DFT results

formula	symmetry	system	functional	remark	result	lab value
trigonal W2N	P-31m	(0001) biaxial strain, ε_∥ = +2%, ε_⊥ = 0	DFT (PBE)	-	mean nearest-neighbour distance 2.107 Å; minimum distance from W to its nearest neighbors 2.093 Å; longest W–neighbour distance in the first coordination sphere 2.156 Å	-
TaTi2Si6	C222	on the lattice of TaTi2Al6	DFT (r2SCAN)	-	mean nearest-neighbour distance 2.707 Å; average Si-site bond length (first coordination sphere) 2.929 Å	-
monoclinic Ba4Cu2O3Se3	Cm	-	MACE-MPA-0 (machine-learned potential)	doubtful: it relaxed to a cell whose proportions differ from the given one's by over 8%	E_form -1.6 eV/atom	-
trigonal ordered ZnS0.5Se0.25Te0.25	P3m1	-	PET-OMat-S (machine-learned potential)	-	compression modulus 56 GPa	-
tetragonal CaMn2F8	I422	-	PBE+U	-	E_form -3.1 eV/atom	-
Cr3Hf2ZrN6	Amm2	-	DFT (PBE)	-	total magnetic moment per atom 0.6 μ_B/atom	-
HgZnS2	P63mc	-	MACE-MPA-0+D3(BJ) (machine-learned potential)	-	E_form -0.5 eV/atom	-
CaF2	Fm-3m	+1% biaxial strain in the (001) plane	PW91	-	reciprocal of the direction-averaged inverse hole effective mass 2.028 m_0	-
tetragonal RuCoPtSi6	I4mm	-	DFT (PBE)	-	DOS at the Fermi level 0.384 states/eV per atom	-
orthorhombic Pb3ZnTe4	Cmmm	at the lattice parameters of Cd3ZnTe4	DFT (PBEsol)	-	electronic DOS in a window of about ±0.2 eV centered on the Fermi energy 0.123 states/eV per atom	-
rock-salt ZnS	Fm-3m	-	DFT (PBE)	-	cell volume per atom 17 A^3/atom	ZnS (8-layer polytype, P63mc): volume 19.71 Å³/atom (diffraction)
trigonal PtAl2	P-3m1	-	PET-OMat-S (machine-learned potential)	-	lowest q = 0 optical phonon frequency ν_opt (minus sign if imaginary) 113.2 cm⁻¹	-
Mo2ReS5Se	-	ultrathin sheet, uniaxial strain ε_xx = -1%, x ∥ shortest lattice vector	WC	doubtful	work function Φ 4.5 eV	-
trigonal BaMg2Bi2	P-3m1	-3% biaxial strain parallel to (0001)	DFT (PBE)	-	lowest q = 0 optical phonon frequency ν_opt (minus sign if imaginary) 50.42 cm⁻¹	-
HfSSe	-	sheet, -1% biaxial strain in its plane	HSE06@PBE	-	theoretical E_g (direct) 2.529 eV	-
NiAs-type CrSb	-	initially P63/mmc	PW91	-	total magnetic moment per atom 1.4 μ_B/atom	-